Ni<sub>2</sub>YCaAs<sub>2</sub> in P-3m1, neutral calcium vacancy (V<sub>Ca</sub>), 24-atom cell by LDA => N(E) within ~0.4 eV of E<sub>F</sub> 0.715 states/eV per atom
CuTi<sub>6</sub>Te<sub>2</sub> in P-62m by r²SCAN+SOC => N(E) within ~0.4 eV of E<sub>F</sub> 0.759 states/eV per atom
Zn<sub>7</sub>Cu<sub>2</sub>La<sub>3</sub> in C2/m, gold at the copper position (Au<sub>Cu</sub>), 1 in 6 by HISS => N(E) within ~0.4 eV of E<sub>F</sub> 0.486 states/eV per atom
Y<sub>5</sub>Te(110) slab in P4/mmm, 13.4 Å film by LDA => N(E) within ~0.2 eV of E<sub>F</sub> 1.399 states/eV per atom
L12 Fe<sub>3</sub>Ge by r²SCAN+rVV10 => magnetic moment per atom 1.90 Bohr magnetons per atom [expt.: saturation moment per atom = 1.65 μB (cubic)]
BaAg3Sn in I4mm, Cd substituting for Ag (5-fold site), 1 in 15 by HSE06 (remark: doubtful: it includes the strain energy of another functional's geometry) => ΔE<sub>sub</sub> -0.29 eV
Ta<sub>2</sub>ZnN<sub>4</sub> in Fd-3m by WC => mean atomic volume 11.8 A^3/atom
Fe<sub>5</sub>Cr<sub>3</sub>Mn<sub>3</sub>Si<sub>5</sub> in R3m by TM (remark: doubtful) => spin polarisation of the electronic states near the Fermi level 66.14 %, largest on-site spin moment 2.568 μB
MoNb<sub>2</sub>Hf in F-43m, tantalum at the hafnium position (Ta<sub>Hf</sub>), 1 in 8 by r²SCAN+SOC (remark: doubtful: it includes the strain energy of another functional's geometry) => ΔE<sub>sub</sub> -0.44 eV
Ta2Nb2Ru in I4/mmm, (101) surface, 9.4 Å film by r2SCAN => mean nearest-neighbour (NN) spacing 2.683 angstrom, film thickness (nucleus to nucleus) 8.382 angstrom, shortest interatomic contact 2.498 angstrom
Ga<sub>2</sub>ScN<sub>3</sub> in Cmc2<sub>1</sub>, cadmium at the gallium position (Cd<sub>Ga</sub>) (site 2 of 2), 1 in 8 by r²SCAN+rVV10 => calculated maximum gap around the Fermi energy 2.391 eV, calculated HOMO-LUMO gap 0.000 eV
Pb<sub>2</sub>SeTe(11-20) slab in R3m, 8.7 Å film by HSEsol => calculated minimum direct energy gap 1.902 eV [expt.: bulk PbSe0.5Te0.5 (alloy, Fm-3m): band gap = 0.3 eV (300 K, optical gap)]
ZnCaGe(11-20) slab in P6<sub>3</sub>/mmc, 4.2 Å film by PET-OMat-S (machine-learned potential) => γ<sub>surf</sub> 0.88 J/m^2
2H-CdI<sub>2</sub>, nanosheet, 1 layer by r²SCAN+rVV10 => electron affinity 3.75 eV
Ag2Al6AsP3Te4 in Fmm2 by HSE06 => average distance d<sub>avg</sub> from P to the 4 nearest atoms 2.413 angstrom
Sn<sub>2</sub>HfMg in R-3m by r²SCAN+SOC (remark: doubtful: it includes the strain energy of another functional's geometry) => formation energy -0.15 eV atom⁻¹
ZnCd<sub>5</sub>Se<sub>4</sub>Te<sub>2</sub> in Cm, neutral selenium vacancy (V<sub>Se</sub>) (site 1 of 4), 36-atom cell by HSE06 => calculated maximum gap around the Fermi energy 1.777 eV, calculated HOMO-LUMO gap 1.777 eV
ZnMg<sub>5</sub>N<sub>4</sub> in Pmmn by DD-r²SCANH => calculated maximum gap around the Fermi energy 2.664 eV, calculated HOMO-LUMO gap 2.664 eV
Ag3Cu2 in R-3m, (10-11) surface, 12.0 Å film by vdW-DF3-opt1 => N(E) within ~0.2 eV of E<sub>F</sub> 0.301 states/eV per atom
Nb4NiP in P4/mcc, (101) surface, 5.8 Å film by HISS => calculated energy gap 0.00 eV
NbIrNi4 in F-43m, neutral Ni vacancy, 24-atom cell by HSE06 => N(E) within ~0.4 eV of E<sub>F</sub> 0.368 states/eV per atom, spin polarisation of the electronic states near the Fermi level 4.19 %, largest on-site spin moment 0.910 μB
FeHfBa<sub>2</sub>O<sub>6</sub> in Fm-3m, neutral oxygen vacancy (V<sub>O</sub>), 30-atom cell, from the pure elements by HSE06 (remark: doubtful: it includes the strain energy of another functional's geometry) => energy of formation 0.11 eV
Ta<sub>5</sub>Si<sub>3</sub> in Fmmm, bismuth at the silicon position (Bi<sub>Si</sub>) (9-fold site), 1 in 12 by MS-PBEl (remark: doubtful: it includes the strain energy of another functional's geometry) => ΔE<sub>sub</sub> 4.77 eV
Pt<sub>3</sub>Mg<sub>4</sub>(0001) slab in R-3m, 21.2 Å film by PBEsol => γ<sub>surf</sub> 0.98 J/m^2